DFT-PBEsol gives Zn2SeTe [No. 160] (uniaxial strain ∥ [0001]: +2%) (remark: without LO-TO splitting) a highest phonon wavenumber at q = 0 (without LO–TO splitting) of 205 cm⁻¹.
PET-OMAD-S (machine-learned potential) gives InGa3Al3Sb7 [Cm] (remark: without LO-TO splitting) a highest phonon wavenumber at q = 0 (without LO–TO splitting) of 316 cm⁻¹.
MACE-MPA-0 (machine-learned potential) gives Li2TaNbS6 [No. 26] (remark: without LO-TO splitting) a highest phonon wavenumber at q = 0 (without LO–TO splitting) of 421 cm⁻¹.
DFT (LDA) predicts that Ba2IrO4 [I4/mmm] (+1.5% uniaxial strain along [100]) (remark: without LO-TO splitting) has a highest phonon wavenumber at q = 0 (without LO–TO splitting) of 656 cm⁻¹.
DFT-PBE predicts that Ge2Si [No. 12] (remark: without LO-TO splitting) has a highest phonon wavenumber at q = 0 (without LO–TO splitting) of 450 cm⁻¹.
EAM (force field) gives ZrW2 [No. 227] (remark: without LO-TO splitting) a highest phonon wavenumber at q = 0 (without LO–TO splitting) of 260 cm⁻¹.
DFT-PBEsol predicts that InGaSe2 [P4/mmm] (+4.5% biaxial strain in the (001) plane) (remark: without LO-TO splitting) has a highest phonon wavenumber at q = 0 (without LO–TO splitting) of 184 cm⁻¹.
DFT-PBE predicts that Cu3Al [P4/mmm] (-4.5% uniaxial strain along [001], other dimensions held) (remark: without LO-TO splitting) has a highest phonon wavenumber at q = 0 (without LO–TO splitting) of 313 cm⁻¹.
DFT-PBEsol predicts that GaAlP2 [No. 115] (+2.4% biaxial strain parallel to (110)) (remark: without LO-TO splitting) has a highest phonon wavenumber at q = 0 (without LO–TO splitting) of 418 cm⁻¹.
DFT-PBEsol predicts that Zn2SSe [No. 166] (remark: without LO-TO splitting) has a highest phonon wavenumber at q = 0 (without LO–TO splitting) of 236 cm⁻¹.
DFT-PBEsol predicts that CuGaO2 [Pna21] (-1.5% biaxial strain in the (100) plane) (remark: without LO-TO splitting) has a highest phonon wavenumber at q = 0 (without LO–TO splitting) of 686 cm⁻¹. When unstrained CuGaO2 (rhombohedral delafossite, R-3m) is measured, the highest zone-centre phonon is 729 cm⁻¹ (Raman spectroscopy).
DFT-PBE gives wurtzite mercuric telluride (+1.2% biaxial strain parallel to (11-20)) (remark: without LO-TO splitting) a highest phonon wavenumber at q = 0 (without LO–TO splitting) of 120 cm⁻¹. Experiment gives HgTe (zinc blende, F-43m) a highest zone-centre phonon of 116 cm⁻¹ (film, 1.5 K, resonant Raman scattering).
DFT-PBEsol gives K5AgSe3 [No. 189] (-0.75% biaxial strain parallel to (0001)) (remark: without LO-TO splitting) a highest phonon wavenumber at q = 0 (without LO–TO splitting) of 179 cm⁻¹.
DFT-PBEsol gives BaAl2 [P4/nmm] (remark: without LO-TO splitting) a highest phonon wavenumber at q = 0 (without LO–TO splitting) of 287 cm⁻¹.
PET-OMAD-S+D3(BJ) (machine-learned potential) predicts that BaPbSn2O6 [No. 38] (-1% biaxial strain parallel to (001)) (remark: without LO-TO splitting) has a highest phonon wavenumber at q = 0 (without LO–TO splitting) of 739 cm⁻¹.
PET-OMat-S+D3(BJ) (machine-learned potential) predicts that InGaPAs [No. 156] (+0.5% biaxial strain parallel to (11-20)) (remark: without LO-TO splitting) has a highest phonon wavenumber at q = 0 (without LO–TO splitting) of 335 cm⁻¹.
DFT-PBEsol predicts that Ca2ZnO2Cl2 [I4/mmm] (at 10 GPa) (remark: without LO-TO splitting) has a highest phonon wavenumber at q = 0 (without LO–TO splitting) of 686 cm⁻¹.
PET-OMat-S (machine-learned potential) gives rocksalt lanthanum phosphide [No. 225] (+2.4% biaxial strain parallel to (001)) (remark: without LO-TO splitting) a highest phonon wavenumber at q = 0 (without LO–TO splitting) of 173 cm⁻¹.
MACE-MPA-0 (machine-learned potential) predicts that an ultrathin sheet of HfSSe (constrained to the MoSSe lattice) (remark: without LO-TO splitting) has a highest phonon wavenumber at q = 0 (without LO–TO splitting) of 357 cm⁻¹.
DFT-PBEsol gives LaLuCO [R3m] (+3% uniaxial strain along [0001]) (remark: without LO-TO splitting) a highest phonon wavenumber at q = 0 (without LO–TO splitting) of 545 cm⁻¹.
Stillinger-Weber (force field) predicts that wurtzite CdS [P63mc] (remark: without LO-TO splitting) has a highest phonon wavenumber at q = 0 (without LO–TO splitting) of 383 cm⁻¹. Experimentally, CdS (F-43m) has a highest zone-centre phonon of 246 cm⁻¹ (film, 4.1 nm, 100 K, in situ resonant Raman).
DFT-r2SCAN gives HP3-silicon disulfide (remark: without LO-TO splitting) a highest phonon wavenumber at q = 0 (without LO–TO splitting) of 546 cm⁻¹. When SiS2 (bulk chain structure of edge-sharing tetrahedra, Ibam) is measured, the highest zone-centre phonon is 630 cm⁻¹ (Raman).
SevenNet-l3i5 (machine-learned potential) predicts that CdIn2SiO6 [No. 187] (remark: without LO-TO splitting) has a highest phonon wavenumber at q = 0 (without LO–TO splitting) of 1014 cm⁻¹.
DFT-PBEsol gives Na3Y3Se5S [No. 8] (at p = 4 GPa) (remark: without LO-TO splitting) a highest phonon wavenumber at q = 0 (without LO–TO splitting) of 258 cm⁻¹.